Computed values

formula, space group, method, remark, average volume per atom [Å3/atom], experiment
HfAsP, "P4/nmm, tetragonal", DFT (r2SCAN), -, 17, -
Bi2SbTe, "R-3m, rhombohedral", PET-MAD-S 1.6 (machine-learned potential), doubtful: it relaxed to a cell whose proportions differ from the given one's by over 8%, 33, -
ScAlSe2Te, Imm2, DFT-PBEsol, -, 25, -
ordered Ga0.2Al0.8As, "I-4m2, tetragonal", r²SCAN+D4, -, 23, -
SiO2, P6322, SevenNet-0 (machine-learned potential), -, 16, SiO2 (P3221): volume = 12.57 Å³/atom (diffraction)
CuNiSbS3, "P212121, orthorhombic", DFT-PBEsol, -, 18, -
ZrRhAs, "F-43m, cubic", hybrid DFT (HSE06), -, 18, -
MnRu2As, Fm-3m, DFT-PBEsol, -, 13, -
Rb2ZrCl4Br2, "I4/m, tetragonal", DFT-PBEsol, -, 31, -
CdIn2GeN4, "I-42m, tetragonal", DFT-PBEsol, -, 14, -
Hf2TiSSe5, "P1, triclinic", HSE06+D3, -, 24, -
HfSe2, R-3m, r²SCAN+D3(BJ), -, 26, -